DFT results

| Crystal | Space group | System | Functional | Remark | Result | experimental value |
|---|---|---|---|---|---|---|
| Pt2AuCu | P63/mmc | - | HSEsol | - | theoretical bandgap 0.00 eV | - |
| CrLa2O6 | C2/c | F(O) defect (site 3 of 3), substitution level 1/24 | HSE06 | - | theoretical largest E_g near the Fermi energy 2.054 eV; theoretical energy of the lowest unoccupied state relative to the highest occupied state 2.054 eV; net spin magnetisation per cell 1 Bohr magnetons; max. atomic spin moment m_s 0.835 Bohr magnetons | undoped CrLa2O6 (C2/c): band gap = 2.39 eV (powder, diffuse reflectance absorption edge) |
| As4In7P3 | R3 | Si(P) defect, substitution level 1/6 | optPBE-vdW | doubtful | net spin magnetisation per cell 0.190 Bohr magnetons; max. atomic spin moment m_s 0.016 Bohr magnetons | - |
| AlGa4In3N8 | P3m1 | Vac(Ga)^0 defect (site 4 of 4), calculated in a cell of 48 atoms | PBEsol | doubtful: the moment doesn't fit the electron count, so bands are partly filled on this k-mesh | net spin magnetisation per cell 2.75 Bohr magnetons; max. atomic spin moment m_s 0.474 Bohr magnetons | - |
| Al4CuNi3 | Im-3m | Cd(Al) defect, substitution level 1/16 | PBEsol | - | DOS within ~0.4 eV of E_F 0.368 states/eV per atom | - |
| LiH2AsOF6 | Imma | Mg substituting for Li, 1 in 4 | HSE06 | - | theoretical largest E_g near the Fermi energy 4.010 eV; theoretical energy of the lowest unoccupied state relative to the highest occupied state 1.744 eV; net spin magnetisation per cell 1 Bohr magnetons; max. atomic spin moment m_s 0.255 Bohr magnetons | - |
| AgPd14Sc | P4/mmm | Vac(Pd)^0 defect (site 1 of 5), 32-atom supercell, referenced to the pure elements | HSE06 | doubtful: it includes the strain energy of another functional's geometry | formation enthalpy 1.59 eV | - |
| Nb4RhTi4(1 0 0) surface | I4/mmm | 9.6 Å thick layer | rev-vdW-DF2 | - | E_vac − E_F 3.63 eV | - |
| CaCuPd3Zn2 | Fmm2 | - | r2SCAN | - | ΔH_f -0.47 eV atom⁻¹ | - |
| V4MnAl | P4/mmm | - | PET-OMat-S (machine-learned potential) | - | lowest optical phonon frequency at Γ (imaginary shown as negative) 130.9 cm^-1 | - |
| HgLaPd(10-10) surface | P-62m | 6.7 Å thick layer | SCAN+rVV10 | doubtful | DOS within ~0.2 eV of E_F 0.657 states/eV per atom | - |
| BiCs2I6In | R-3 | - | LDA | - | effective mass of electrons 0.18 m₀ | - |